Computed values

compound & symmetry & system & expt. & functional & remark & result \\
\hline
CrAlLi$_{2}$O$_{4}$ & P2/m & u: 6.0, double counting: following, kelvin: 600 & - & PBEsol+DMFT at 600 K with U = 6 eV, paramagnetic & - & DMFT bandgap E$_{g}$ in the PM phase 2.8 eV; largest persistent on-site moment along one axis in the paramagnetic DMFT solution 2.9 Bohr magnetons; largest instantaneous local magnetic moment along one axis from DMFT 3.05 Bohr magnetons \\
Bi$_{4}$Mg$_{3}$La$_{2}$ & P$\bar{3}$m1 & - & - & HSE06 & - & calculated minimum direct band gap 0.64 eV \\
CoFe$_{3}$ & P4/mmm & - & - & r2SCAN & - & calculated band gap 0.00 eV \\
Zn$_{2}$Ir$_{4}$CaGe$_{2}$ & Immm & - & - & r2SCAN & - & mean atomic volume 16.2 Å^3/atom \\
W2Ni3Si & P63/mmc & - & - & PBE & - & mean atomic volume 12.3 Å^3/atom \\
SrNiPt4Sb3 & Cmcm & - & - & r2SCAN & - & calculated band gap 0.00 eV \\
MoVMgO$_{4}$ & C222$_{1}$ & - & - & r2SCAN+U & - & largest altermagnetic band splitting 0.22 eV; mean altermagnetic spin-splitting energy ⟨ΔE⟩ 0.037 eV; energy gain of the most stable altermagnetic configuration over the lowest non-altermagnetic one 1.7 meV per magnetic atom \\
Ni$_{3}$Se$_{2}$S$_{4}$ & P2$_{1}$/c & - & - & r2SCAN & the crystal is unstable & energy release (−ΔE) on reactive uptake of O$_{2}$ 3.88 eV per molecule \\
Bi$_{2}$Ge$_{3}$Te$_{6}$ & R$\bar{3}$m & - & band gap = 0.24 eV (0 K) & HSE06 & - & calculated minimum direct band gap 0.93 eV \\
TiClF3 & C2/m & - & - & r2SCAN+rVV10 & - & magnetic moment per atom 0.00 μB per atom \\
europium hydride chloride & P4/nmm & - & - & r2SCAN & - & mass per unit volume 5.61 g/cm³; E$_{hull}$ (compound itself excluded from the hull) -43 meV/atom; cohesive energy 3.71 eV per atom \\
WVCr$_{2}$O$_{8}$ & C2/m & - & - & r2SCAN+U fit to orders, mean field & - & T$_{C}$^MFA (total-energy mapping) 149 K \\
FeHfH$_{3}$ & Cmcm & - & - & r2SCAN & - & magnetic moment per atom 0.00 μB per atom \\
ThCa$_{2}$Na$_{2}$O$_{5}$ & C2/m & - & - & r2SCAN, of the electrons alone & - & RI 1.848; linear birefringence 0.118 \\
As$_{2}$O$_{2}$Cl$_{6}$ & C2/m & - & - & r2SCAN+D4 & - & mean atomic volume 26.2 Å^3/atom \\
ordered Na$_{0.5}$Li$_{0.5}$SbO$_{3}$ & P$\bar{3}$1m & - & - & HSE06 & - & heat of formation -1.64 eV per atom \\
Zr4SiTe2Cl2 & I4/mmm & - & - & r2SCAN+rVV10 & - & heat of formation -1.22 eV per atom \\
UFe4P12 & Im-3 & - & band gap = 0.05 eV (filled skutterudite, single crystal, transport gap from exp(Eg/2kT) fit, resistivity vs temperature) & HSE06 & - & calculated minimum direct band gap 1.27 eV \\
C$_{2}$N$_{2}$Se & Cmcm & - & - & r2SCAN+D4 & - & mass per unit volume 2.15 g/cm³; E$_{hull}$ (compound itself excluded from the hull) 722 meV/atom \\
Ba2CuO2Br & R3m & - & Ba2CuO2Br (R-3m): volume = 25.94 Å³/atom (diffraction) & r2SCAN+rVV10 & - & mean atomic volume 25.2 Å^3/atom \\
TiPa$_{2}$BaN$_{5}$ & Immm & - & - & HSE06 & - & maximum local magnetic moment 0.08 Bohr magnetons; volume magnetization μ$_{0M}$ 0.02 T \\
InCuBr$_{4}$ & I$\bar{4}$ & - & - & PBE & - & magnetic moment per atom 0.00 μB per atom \\
ordered Ga$_{0.25}$Al$_{0.75}$N & I$\bar{4}$2m & - & Ga0.25Al0.75N (alloy, P63mc): band gap = 5.2 eV (film, doped, 295 K, photoluminescence) & HSE06 & - & calculated band gap 4.61 eV \\
AcNaSe$_{2}$ & P6$_{3}$mc & - & - & HSE06 & - & calculated band gap 3.25 eV \\
Pt$_{5}$Sc$_{2}$Pa$_{2}$Lu & Cmcm & - & - & PBEsol, quasi-harmonic to first order & - & direction-averaged linear CTE at 300 K from PBEsol 8.5 ppm/K; mean linear CTE (300–1000 K, PBEsol) 8.9 ppm/K; thermodynamic Gruneisen parameter γ$_{th}$ from PBEsol at T = 300 K 1.58; (∂P/∂T)_V at 300 K from PBEsol 3.26 MPa/K \\
NiHoBC & P4/nmm & - & - & PBE & - & heat of formation -0.54 eV per atom \\
Ta$_{2}$Ti$_{5}$Be$_{3}$N$_{9}$ & R3m & - & - & r2SCAN & - & mean atomic volume 9.1 Å^3/atom \\
CoFe$_{3}$Y$_{2}$ & R$\bar{3}$m & - & - & r2SCAN & - & mass per unit volume 6.81 g/cm³; E$_{hull}$ (compound itself excluded from the hull) 41 meV/atom; cohesive energy 4.54 eV per atom; electronic density of states at the Fermi level N(E$_{F}$) 0.29 per eV per atom \\
CrSbTe & P2$_{1}$3 & - & - & r2SCAN+rVV10 & - & maximum local magnetic moment 3.13 Bohr magnetons; volume magnetization μ$_{0M}$ 0.48 T; E(lowest non-FM order) − E(FM) 48 meV per magnetic atom \\
U$_{4}$O$_{4}$Te$_{3}$ & I4/mmm & - & - & r2SCAN & - & heat of formation -2.56 eV per atom \\
LiMgRu4Si2 & P4/mmm & - & - & r2SCAN & - & mass per unit volume 8.12 g/cm³; cohesive energy 5.07 eV per atom; electronic density of states at the Fermi level N(E$_{F}$) 0.84 per eV per atom \\
TiMg$_{3}$O$_{4}$ & P2/c & no spin & - & r2SCAN & - & mean atomic volume 9.5 Å^3/atom \\